DFT results

According to r²SCAN+rVV10, Y6Se2S3 [R-3m] has a bulk elastic modulus of 83 GPa.

At the r2SCAN meta-GGA level, Nb2Fe3Ir [P63/mmc] shows a bulk elastic modulus of 197 GPa.

At the r2SCAN meta-GGA level, 6H-barium titanate shows a bulk elastic modulus of 156 GPa. Experimentally, BaTiO3 (P4mm) has a bulk modulus of 174 GPa.

At the r2SCAN meta-GGA level, CaZn$_3$O$_4$ [Cm, no. 8] shows a bulk elastic modulus of 123 GPa.

At the r2SCAN meta-GGA level, L12 yttrium trialuminide [Pm$\bar{3}$m, no. 221] shows a bulk elastic modulus of 82 GPa.

According to r²SCAN+rVV10, BiPdSe [P213] has a bulk elastic modulus of 92 GPa.

According to r2SCAN meta-GGA, monoclinic perovskite bismuth manganite [C2/c, no. 15] has a bulk elastic modulus of 124 GPa.

At the r2SCAN meta-GGA level, Er$_2$CuS [Cmcm, no. 63] shows a bulk elastic modulus of 92 GPa.

At the r²SCAN+rVV10 level, NaInSi$_2$O$_6$ [C2/c, no. 15] shows a bulk elastic modulus of 112 GPa. Experimentally, it has a bulk modulus of 109 GPa (single crystal, single-crystal X-ray diffraction in a diamond anvil cell to 7.83 GPa).

At the r²SCAN+U level, La$_2$W$_2$O$_9$ [P2$_1$/c, no. 14] shows a bulk elastic modulus of 119 GPa.

At the r²SCAN+rVV10 level, RbVO$_3$ (rubidium metavanadate) [Pbcm, no. 57] shows a bulk elastic modulus of 34 GPa. As measured, RbVO3 (Pbcm) has a bulk modulus of 42.9 GPa (single crystal, isothermal, linear P-V fit, single-crystal XRD).

According to r²SCAN+rVV10, Ba$_2$S$_3$ [I4$_1$md, no. 109] has a bulk elastic modulus of 40 GPa.

According to r2SCAN meta-GGA, Sc$_3$Fe$_2$Si$_3$ [Cmcm, no. 63] has a bulk elastic modulus of 110 GPa.

According to r2SCAN meta-GGA, ScMn$_2$Al$_5$ [I4/mmm, no. 139] has a bulk elastic modulus of 85 GPa.

According to r2SCAN meta-GGA, ScCu$_2$ [I4/mmm, no. 139] has a bulk elastic modulus of 112 GPa.

At the r2SCAN meta-GGA level, TaAu$_3$ [P4/nmm, no. 129] shows a bulk elastic modulus of 170 GPa.

According to DFT-LDA, PaIn [P4/mmm, no. 123] has a bulk elastic modulus of 96 GPa.

According to r2SCAN meta-GGA, cubic strontium ferrate(IV) has a bulk elastic modulus of 156 GPa. Measurements on it find a bulk modulus of 146 GPa.

According to r2SCAN meta-GGA, Cu$_2$Ga$_2$SeS$_3$ [C2, no. 5] has a bulk elastic modulus of 81 GPa.

According to r²SCAN+rVV10, Pd5Ge [C2/m] has a bulk elastic modulus of 181 GPa.

According to r²SCAN+rVV10, BaMgTe$_2$ [Pnma, no. 62] has a bulk elastic modulus of 31 GPa.

According to r2SCAN meta-GGA, Y$_4$GeTe$_3$ [Pm$\bar{3}$m, no. 221] has a bulk elastic modulus of 68 GPa.

At the r²SCAN+rVV10 level, TlTeI3 [P1] shows a bulk elastic modulus of 14 GPa.

According to r2SCAN meta-GGA, AlB2-type chromium diboride [P6/mmm, no. 191] has a bulk elastic modulus of 227 GPa. Experiment gives it a bulk modulus of 228 GPa.